C₁₀H₄N₄S₄ (#14) (at 4 GPa) was studied in rVV10 (remark: doubtful), where its hole mass (harmonic mean over directions) equals 0.856 m_e.
Within PBEsol, Co₅Mn (#65) is found to have a net magnetic moment of 1.58 μB/atom.
Cu₂HgSe₂SnTe₂ (#1) (P1 order with 67% unlike pairs) was studied in PBEsol, where its energy relative to the C2 order equals 3.762 meV/atom.
MoN₆TaW₄ (#187) (+1.5% biaxial strain in the (11-20) plane) was studied in PBEsol+DMFT, where its largest lasting moment of a d shell in the paramagnet equals 0.143 μB, its largest instantaneous moment of a d shell equals 1.742 μB and its mass enhancement of the quasiparticles equals 1.037.
F₆MgTi (#148) was studied in vdW-DF3-opt1, where its theoretical band gap equals 4.92 eV.
Within MACE-MPA-0 (machine-learned potential), CeCuGe₂Mn (#119) is found to have a lowest optical phonon at the zone centre (negative if imaginary) of 89.29 cm⁻¹.
Within r2SCAN, Pd₅Pt₄ (#139) (at 2 GPa) is found to have a theoretical band gap of 0.00 eV.
Heusler Co₂MnSi (-1.6% biaxial strain in the (001) plane) was studied in PET-OMat-S (machine-learned potential), where its volume equals 11.0 Å³/atom. Experiment gives unstrained Co2MnSi (Fm-3m) a volume of 11.09 Å³/atom (diffraction).